monoclinic GeCO4 (space group #9) | LAK (remark: doubtful: it includes the strain energy of another functional's geometry) | formation energy -1.4 eV per atom
SrCuGaP2 (space group I-4m2), on the lattice of BaCuGaP2 | GGA-PBEsol (remark: doubtful) | density of states within about 0.2 eV of the Fermi level 0.068 states/eV per atom
trigonal Al2Mo3Ti3C4 (space group #156) | SevenNet-l3i5 (machine-learned potential) | elastic constant C44 76.88 GPa | Poisson's ratio (Hill average) 0.316 | longitudinal speed of sound in a polycrystal 7.094 km/s | transverse speed of sound in a polycrystal 3.679 km/s | elastic Debye temperature 527.1 K
Mo3ReS8 (space group Pmm2), +1.6% biaxial strain in the (010) plane | r2SCAN+D3(BJ) | lattice constant a 3.214 Å | lattice constant b 12.19 Å | lattice constant c 5.589 Å | density 5.542 g/cm³ | mean distance to the nearest neighbour 2.397 Å | shortest distance from Re to its first shell of neighbours 2.366 Å
YScGaN3 (space group P3m1), on the lattice of YScInN3 | HSE | calculated smallest direct gap 2.901 eV
antifluorite beryllium carbide, +0.8% (110) biaxial strain | DFT-LDA | energy relative to the unstrained cell 1.077 meV/atom | mean in-plane stress, positive in tension 4.514 GPa
tetragonal Au5Ag3 (space group #139) | GGA-PBEsol | calculated band gap 0.0 eV
β-cristobalite silica (space group #122), under 7.5 GPa | GGA-PBE | volume 12 Å³ per atom; vs measured: SiO2 (P3121) at ambient pressure: volume = 12.56 Å³/atom (diffraction)
cubic ordered Hf0.75Ti0.25O2 (space group #215) | DFT-LDA | calculated band gap 3.4 eV
rhombohedral ordered In0.5Ga0.5N (space group #166) | PET-MAD-S 1.6 (machine-learned potential) | formation energy 0.0 eV per atom
hexagonal ZnNaCO3F (space group #187) | mBJ | electron effective mass 0.57 electron masses
trigonal GaAlSbBi (space group #156) | PET-OMat-S (machine-learned potential) | bulk modulus 40 GPa
Ni2TiAl (space group Fm-3m) | PET-OMat-S (machine-learned potential) | lowest optical phonon at the zone centre (negative if imaginary) 107.4 cm⁻¹
β-TaNO, -3.6% uniaxial deformation along [001], cell otherwise fixed | HSE06@PBE | calculated band gap 3.2 eV; vs measured: unstrained TaNO (P21/c): band gap = 2.4 eV
rhombohedral Ge2Si5 (space group #160) | PET-OMAD-S (machine-learned potential) | formation energy 0.0 eV per atom
trigonal AlAgTi (space group #156) | GGA-PBE (remark: doubtful) | lowest optical phonon at the zone centre (negative if imaginary) 51.29 cm⁻¹
trigonal lanthanum lutetium oxide (space group #156), +1.6% uniaxial deformation along [0001], cell otherwise fixed | GGA-PBE | calculated band gap 4.2 eV; vs measured: LaLuO3 (Pnma): optical gap = 5.6 eV (at an unstated temperature, on a single crystal)
rhombohedral Al2LuLaO6 (space group #155) | SevenNet-l3i5+D3(BJ) (machine-learned potential) | lowest optical phonon at the zone centre (negative if imaginary) -123.3 cm⁻¹
rhombohedral GeSc2TiO6 (space group #146) | DFT-LDA | volume 11 Å³ per atom
cubic strontium titanate (space group #221) | PBE+SOC | calculated smallest direct gap 2.095 eV; vs measured: smallest direct gap = 3.85 eV (spectroscopic ellipsometry at room temperature)
CuAu-type copper indium diselenide, under 1.5 GPa | GGA-PBEsol | change in volume -2.213 %
trigonal GeBiSb3Te7 (space group #156) | GGA-PBE (remark: doubtful: the gap is so narrow that the bands may be inverted) | hole mass (harmonic mean over directions) 0.035 m_e
AuCu3-type Ga3Lu | GGA-PBE | volume 19 Å³ per atom; vs measured: volume = 18.11 Å³/atom (diffraction)
TiCoO2Br2, two-dimensional (2D) nanosheet, uniaxially strained in-plane by +1%, normal to a shortest lattice vector | GGA-PBEsol | lattice constant a 3.391 Å | lattice constant b 3.804 Å | mean distance to the nearest neighbour 2.135 Å | height between the outermost atoms 5.379 Å | shortest distance from Br to its first shell of neighbours 2.379 Å | longest distance from Br to its first shell of neighbours 2.597 Å
trigonal SnGeCO (space group #156) | rSCAN (remark: doubtful) | density of states within about 0.2 eV of the Fermi level 0.058 states/eV per atom
CuAu-ordered GaSb0.5As0.5, +2.25% (100) biaxial strain | revTPSS (remark: without LO-TO splitting) | highest zone-center phonon 229 cm⁻¹
monoclinic V2Ti2CN (space group #12), biaxially strained by +1% in the (001) plane, cell otherwise fixed | GFN1-xTB (tight binding) | energy relative to the unstrained cell 3.169 meV/atom | mean in-plane stress, positive in tension 3.648 GPa
tetragonal ordered Hf0.25Zr0.75O2 (space group #115), +1% (001) biaxial strain | GGA-PBEsol | strain normal to the (001) plane -0.396 %
ordered W0.5Mo0.5S1.25Se0.75, two-dimensional (2D) nanosheet, uniaxially strained in-plane by +3.6%, normal to a shortest lattice vector | GGA-PBEsol (remark: doubtful) | electron affinity 3.8 eV
tetragonal TaHfC2 (space group #123), under 10 GPa | GGA-PBE | calculated band gap 0.0 eV
Li3V3NbO8 (space group C2/m), -3% biaxial strain in the (001) plane | GGA-PBE | magnetic moment 0.1 μB per atom
tetragonal zinc tin phosphide (space group #122), cell parameters taken from ZnGeP2 | r²SCAN | electron effective mass 0.33 electron masses